Computed values

Crystal, Space group, Theory, Remark, Result, experiment
Na2Ta4O11, R-3c, optB86b-vdW, -, lattice parameter along the a axis 6.224 Å; c 36.823 Å, a = 6.198 Å (natrotantite)
T′-phase CuNd₂O₄, -, DFT-PBEsol, -, lattice parameter along the a axis 3.921 Å; c 12.179 Å, a = 3.94 Å
zircon-type YAsO4, I41/amd, rev-vdW-DF2, -, lattice parameter along the a axis 7.080 Å; c 6.325 Å, "a = 7.039, c = 6.272 Å (chernovite, single crystal)"
ZnCs₂Ge₃S₈, P2₁/c, revPBE+D3, it relaxed far from the starting structure, lattice parameter along the a axis 7.257 Å; unit-cell parameter b 16.944 Å; c 14.865 Å; angle between the a and c axes 124.51 °, -
SrCd2Sb2, P-3m1, DFT-PBEsol, -, lattice parameter along the a axis 4.705 Å; c 7.721 Å, "a = 4.709, c = 7.822 Å (diffraction)"
C15 Al₂Sc, Fd3̄m, DFT (LDA), -, lattice parameter along the a axis 7.452 Å, a = 7.58 Å (powder XRD)
chalcopyrite SnCdP₂, I4̄2d, DFT (LDA), -, lattice parameter along the a axis 5.828 Å; c 11.478 Å, "a = 5.9, c = 11.518 Å (chalcopyrite, 298 K)"
GaAgTe₂, I4̄2d, DFT-r2SCAN, -, lattice parameter along the a axis 6.366 Å; c 12.118 Å, "a = 6.301, c = 11.96 Å (chalcopyrite, 298 K)"
CuSe₃Br, Pmna, BEEF-vdW, -, lattice parameter along the a axis 14.659 Å; unit-cell parameter b 5.065 Å; c 7.685 Å, "a = 14.363, b = 4.488, c = 7.696 Å (diffraction, on the paper's own axes)"
Cu2MnIn, Fm-3m, RPBE, -, lattice parameter along the a axis 6.288 Å, "a = 6.206 Å (L21, 298 K)"
MoAg₂I₄O₁₄, C2/c, DFT-r2SCAN, -, lattice parameter along the a axis 12.576 Å; unit-cell parameter b 5.692 Å; c 17.514 Å; angle between the a and c axes 99.21 °, -
hexagonal FeGe, P6/mmm, rev-vdW-DF2, -, lattice parameter along the a axis 4.936 Å; c 4.023 Å, "a = 4.993, c = 4.053 Å (B35 (CoSn-type) kagome, single crystal, 270 K, synchrotron single-crystal XRD)"
Al₄BaSe₇, Pc, r²SCAN+rVV10, -, lattice parameter along the a axis 7.652 Å; unit-cell parameter b 6.523 Å; c 14.704 Å; angle between the a and c axes 121.17 °, -
Cs₅P₅Se₁₂, P4̄, BLYP, -, lattice parameter along the a axis 14.948 Å; c 8.051 Å, "a = 13.968, c = 7.546 Å (292 K, diffraction)"
BaZnP2O7, P-1, HSEsol, -, lattice parameter along the a axis 5.272 Å; unit-cell parameter b 7.342 Å; c 7.522 Å; lattice angle α 102.58 °; angle between the a and c axes 92.73 °; angle between the a and b axes 94.27 °, -
CsSnI3, Pnma, rVV10, it relaxed far from the starting structure, lattice parameter along the a axis 9.053 Å; unit-cell parameter b 12.443 Å; c 8.226 Å, "a = 10.35, b = 4.763, c = 17.684 Å (300 K, diffraction, on the paper's own axes)"